Task: estimate the PBE result for rhombohedral LiFeC<sub>2</sub>O<sub>6</sub> (R32) (remark: doubtful).
Answer: hole mass (harmonic mean over directions) 3.007 m_e

Task: estimate the PBEsol result for tetragonal barium zinc nitride Ba<sub>2</sub>ZnN<sub>2</sub> (I4/mmm).
Answer: volume 21.8 Å³/atom
In experiments on it, the volume is 22.51 Å³/atom (diffraction).